Calculated properties

At the PET-OMat-S+D3(BJ) (machine-learned potential) level, 3R-MoSSe [R3m] (-1.5% (0001) biaxial strain) shows a V/N of 18.1 Å^3/atom.
At the AM05 level, HfNbSi2O7 [C2] shows a V/N of 11.7 Å^3/atom.
At the SevenNet-0 (machine-learned potential) level, V3Mn6Al2Ga [Immm] shows a V/N of 12.3 Å^3/atom.
According to PET-OMat-S (machine-learned potential), CaSiP2 [I-42d] has a V/N of 21.8 Å^3/atom.
According to WC, Zn2GeTe4 [I-42m] has a V/N of 29.5 Å^3/atom.
According to PBEsol, La2O3 [P42/mcm] has a V/N of 18.3 Å^3/atom. When La2O3 (Ia-3) is measured, the volume is 18.62 Å³/atom (diffraction).
At the PBEsol level, AgCuZnSiSe4 [I-4] (+1% (100) biaxial strain) shows a V/N of 22.2 Å^3/atom.
At the PBEsol level, zinc-blende HgSe (-0.5% uniaxial deformation along [111]) shows a V/N of 29.0 Å^3/atom. When unstrained HgSe (F-43m) is measured, the volume is 27.98 Å³/atom (diffraction).